Na2Si2O5 [P2/c]
functional: r²SCAN+rVV10
average surface energy of the equilibrium crystal shape: 0.54 J m-2
percentage of total facet area from the dominant form in the equilibrium morphology: 41 %
flatness of the crystal's equilibrium form: 1.1
elongation of the Wulff shape: 3.01
sphericity of the Wulff shape: 0.74
5 nm particle formation energy: -2.661 eV atom⁻¹

monoclinic BiInS3 [Pm]
functional: r²SCAN+rVV10
magnetic moment: 0.00 Bohr magnetons per atom

wurtzite Ge0.5Si0.5 [P6_3mc]
functional: HSE06
computed VBM–CBM gap: 0.96 eV
experimental value: Ge0.5Si0.5 (alloy, amorphous): optical gap = 1.43 eV (film, hydrogenated a-Si,Ge:H, about 50 at.% Ge, magnetron sputtered, Tauc plot)

tetragonal Cu3Be3AlSiTe8 [P-4]
functional: HSE06
computed band gap with SOC: 1.02 eV

tetragonal LiSc2Ti2N5 [P4_1]
functional: GLLB-SC
computed difference between the direct and fundamental band gaps (GLLB-SC): 0.08 eV

rhombohedral barium hexafluorogermanate [R-3]
functional: r²SCAN+rVV10
V/N: 13.2 Å³/atom
experimental value: BaGeF6 (R-3m): volume = 13.63 Å³/atom (diffraction)

orthorhombic PbSnO4 [Cmmm]
functional: r2SCAN
computed VBM–CBM gap: 0.24 eV

CaTeO4 [P2/c]
functional: r2SCAN
incompressibility: 109 GPa

triclinic Ag8MnGa7O8SeS7 [P1]
functional: r2SCAN
computed VBM–CBM gap: 0.31 eV

tetragonal Co3PdTe4 [P-42m]
functional: r²SCAN+rVV10
V/N: 22.6 Å³/atom

AgHfIrS4 [Imma]
functional: r²SCAN+rVV10
shear modulus μ: 24 GPa
Young's modulus of elasticity: 66 GPa

monoclinic bismuth disulfide [P2_1/m]
functional: r²SCAN+rVV10
ΔH_f: -0.34 eV atom⁻¹

(211)-oriented cubic OsGe surface [P2_13]
functional: r2SCAN
remark: may be polar
surface energy σ: 1.84 J m-2

ThHf2O6 [Pbcn]
functional: HSE06
optical dielectric constant: 4.13
wavenumber of the lowest optical phonon at the Γ point: 62 cm^-1
highest Γ-point phonon frequency including LO–TO splitting: 772 cm^-1

anti-K2NiF4-type Ca4Sb2O
functional: r²SCAN+rVV10
magnetic moment: 0.00 Bohr magnetons per atom

hexagonal RaTiO3 [P6_3/mmc]
functional: r²SCAN+rVV10
ΔH_f: -3.38 eV atom⁻¹

tetragonal Sr5Sc2Nb3Te5 [I4/mmm]
functional: PBEsol
ΔH_f: -1.10 eV atom⁻¹

NaLiSc2Te4 [P-3m1]
functional: DD-r²SCANH with spin-orbit coupling
DD-r²SCANH E_g(min. direct) − E_g(fundamental): 0.70 eV

trigonal Li2NbF6 [P-31m], ion: F, by: vacancy, directions: 3
functional: r²SCAN (on a learned potential's structures, which DFT didn't relax again where its forces were small, with any size correction from that potential's own relaxations)
3D percolation barrier for vacancy-mediated F migration: 0.48 eV

tetragonal ordered TaRu2Sn0.5Ge0.5 [I4_1/amd]
functional: r2SCAN
density ρ: 12.98 g cm⁻³
energy above the lowest-energy combination of other phases: 38 meV/atom
cohesive energy (E_coh): 6.39 eV atom⁻¹
total DOS at the Fermi energy: 0.33 per eV per atom

(001)-oriented orthorhombic Y3Si4 surface [Cmcm]
functional: r²SCAN+rVV10
surface energy σ: 1.24 J m-2

monoclinic Ag2SiS3 [P2_1/c]
functional: r2SCAN
remark: no self-trapped carrier was found
self-trapping energy E_ST of a hole: 0.00 eV

monoclinic Hf2Ta4Rh5Ir2Sb7 [C2], He_i
functional: MS2
remark: in a cell of 20 atoms
binding energy of an extra helium atom to the host lattice: -0.58 eV
volume change on inserting one He atom: 2.2 Å³

VWC2 [P63/mmc], (10-10) surface
functional: r2SCAN
E_vac − E_F: 4.46 eV

realgar (As4S4) [P21/c], P on S's site
functional: r²SCAN+rVV10, against HSE06's band edges
depth ΔE of the deepest defect level from the closer of E_c and E_v: 1.25 eV
defect donor level below the conduction band edge: 1.79 eV
acceptor ionization energy: 1.29 eV
classical barrier for nonradiative carrier capture: 1.64 eV
acceptor PL peak energy: 1.10 eV

Rh2IrS4 [C2/m]
functional: r²SCAN+rVV10
density ρ: 7.78 g cm⁻³
energy above the lowest-energy combination of other phases: 153 meV/atom
cohesive energy (E_coh): 4.95 eV atom⁻¹
total DOS at the Fermi energy: 0.47 per eV per atom

triclinic PdAl4F15 [P-1]
functional: r2SCAN
ΔH_f: -3.36 eV atom⁻¹

(120)-oriented orthorhombic InNHF surface [Pmn2_1]
functional: r²SCAN+rVV10
remark: a learned potential puts a cut that couldn't be used 0.19 J/m² lower
ionization energy (IE) calculated with a semilocal XC functional: 6.51 eV
χ (semilocal DFT): 5.00 eV

hexagonal ScHfFe3Al [P6_3mc]
functional: r2SCAN
highest magnetic moment on any atom: 2.36 μB
μ_0M: 0.00 T
absolute value of the spin polarization at E_F: 0.00 %
energy by which FM order is favored over the best competing order: -30 meV per magnetic atom

cubic Ba8Ca3HgSe4O24 [Pm-3m]
functional: r2SCAN
shear modulus μ: 68 GPa
Young's modulus of elasticity: 172 GPa

cubic TiPd6Ge [Fm-3m]
functional: r2SCAN
ΔH_f: -0.47 eV atom⁻¹

Si3CO4 [Cmcm]
functional: r2SCAN
density ρ: 2.77 g cm⁻³
energy above the lowest-energy combination of other phases: 66 meV/atom
cohesive energy (E_coh): 6.40 eV atom⁻¹